Simulation summary

Calculations on a neutral Se vacancy in β-GaSe (P63/mmc) (32-atom cell) with PBE+D3(BJ) yield a computed maximum bandgap in the neighbourhood of the Fermi energy of 0.348 eV and a computed energy of the lowest unoccupied state relative to the highest occupied state of 0.260 eV. Experiment gives undoped GaSe (P63/mmc) a band gap of 2.0 eV.

Calculations on orthorhombic silicon disulfide with PBE+D3(BJ) yield a computed band-gap energy of 2.56 eV.

With PET-MAD-S 1.6 (machine-learned potential), we obtain for the (111) surface of Au (Fm-3m) (7.1 Å film) a surface energy γ of 0.85 J/m2. In the lab, Au (Fm-3m) shows a mean surface energy of 1.41 J/m² (near melting point).

Calculations on a (11-20) slab of SnGe2SeTe2 (P3m1) (d_slab = 8.4 Å) with HSE06@PBE yield a computed minimum vertical band gap of 0.994 eV.

Calculations on a two-dimensional crystal of Hf3ZrN4Cl4 (Cm) (1-layer slab) with PBE+D3(BJ) yield an avg. NN distance r_NN of 2.319 Å, a vertical distance between the top and bottom atoms of 6.233 Å, an a-axis lattice constant of 3.572 Å and a cell parameter along the b axis of 6.188 Å.

With PBE, we obtain for a neutral O vacancy defect (VO) (3-fold site) in InAl3O6 (indium aluminum oxide) (R3) (40-atom supercell, elemental reference states) an E_form of 6.06 eV.

With PET-MAD-S 1.6 (machine-learned potential), we obtain for a neutral In vacancy in Au2InGa2 (P63/mmc) (30-atom cell, from the pure elements) an E_form of 1.37 eV.

Calculations on a substitutional Au impurity at the Pd site (AuPd) (8-fold site) in intermetallic CaPd5 (P6/mmm) (1 out of 30) with PBEsol yield a substitutional energy of -0.21 eV.